First-principles data

r²SCAN+U+rVV10 run on Cs₃FeCl₅ (No. 63) finished: E_f = -1.9 eV per atom
DFT (PBE) run on C14 YMg₂ (No. 194) finished: elastic shear modulus = 23 GPa, elastic modulus (E) = 58 GPa
r²SCAN+rVV10 run on CsTiBr₄ (No. 63) finished: net magnetic moment μ = 0.0 μB/atom
r²SCAN+rVV10 run on Pb₃O₂(SO₄) (No. 63) finished: volume = 18 Å³/atom [lab value: Pb3O2(SO4) (P21/m): volume = 16.23 Å³/atom (diffraction)]
r2SCAN meta-GGA run on Mo₃Hg (No. 223) finished: E_f = 0.4 eV per atom
DFT (PBE) run on Ag₃AsSe₃ (No. 161) finished: net magnetic moment μ = 0.0 μB/atom
r2SCAN meta-GGA run on GdZrAs (No. 139) finished: maximum local moment m_max = 7.29 Bohr magnetons, μ0M = 0.00 T, magnitude of the spin polarization at the Fermi level = 0.0 %, energy change from FM to the most stable non-FM ordering = -13 meV per magnetic atom
r2SCAN meta-GGA run on Mn₄SeS₃ (No. 44) finished: volumetric mass density = 4.63 g cm⁻³, energy above the lowest-energy combination of other phases = 35 meV atom⁻¹, E_coh = 4.08 eV per atom
r2SCAN meta-GGA run on Li₅In₂Al₃S₁₀ (No. 5) finished: theoretical band gap = 3.4 eV
HSE06 hybrid DFT run on In₂O(PO₄) (No. 2) finished: theoretical band gap = 3.4 eV
r2SCAN meta-GGA run on ScMgMnCo₃ (No. 160) finished: maximum local moment m_max = 3.33 Bohr magnetons, μ0M = 0.99 T, magnitude of the spin polarization at the Fermi level = 43 %, energy change from FM to the most stable non-FM ordering = 75 meV per magnetic atom
DFT (PBE) run on Cs₂HgO₂ (No. 139) finished: E_f = -1.0 eV per atom
r²SCAN+rVV10 run on TiMn₅Ga₃Sn (No. 6) finished: volume = 15 Å³/atom
DFT (PBE) run on RbCrTe₃ (No. 194) finished: volumetric mass density = 5.09 g cm⁻³, energy above the lowest-energy combination of other phases = 81 meV atom⁻¹, E_coh = 2.82 eV per atom, electronic density of states at the Fermi level N(EF) = 0.74 per eV per atom
r²SCAN+rVV10 run on Pb₂ScSbO₆ (No. 146) finished: theoretical band gap = 3.4 eV
DD-r²SCANH with spin-orbit coupling run on Cu₂MgSiTe₄ (No. 121) finished: Eg^dir − Eg (DD-r2SCANH) = 0.11 eV
r²SCAN+rVV10 with independent particles and G0W0's gap, at long wavelengths run on BaSe (No. 63), gap: G0W0, wavelength: 589, thickness: 500 finished: long-wavelength refractive index (IPA) = 2.25, static birefringence Δn (IPA) = 0.043 [lab value: BaSe (B1, Fm-3m): refractive index = 2.268 (at 589 nm)]
r²SCAN+U run on Y2Cr3O12 (R3) finished: theoretical band gap = 2.6 eV
r2SCAN meta-GGA run on MnSbF₈ (No. 4) finished: volumetric mass density = 3.55 g cm⁻³, energy above the lowest-energy combination of other phases = 23 meV atom⁻¹, E_coh = 3.83 eV per atom
DFT (PBE) run on CeCuGa (P-62m) finished: volumetric mass density = 7.70 g cm⁻³, energy above the lowest-energy combination of other phases = 41 meV atom⁻¹, E_coh = 3.88 eV per atom, electronic density of states at the Fermi level N(EF) = 2.16 per eV per atom
r2SCAN meta-GGA run on B20 RhGe finished: volume = 15 Å³/atom [lab value: RhGe (Pnma): volume = 15.01 Å³/atom (diffraction)]
r2SCAN meta-GGA run on LuYFe₃Co (No. 160) finished: theoretical band gap = 0.0 eV
DFT (PBE) run on SrSi2O2N2 (P21) finished: theoretical minimum direct band gap = 4.16 eV [lab value: SrSi2O2N2 (P1): band gap = 5.88 eV]
r²SCAN+rVV10 run on Rb2PtI4Cl2 (I4/mmm) finished: volume = 35 Å³/atom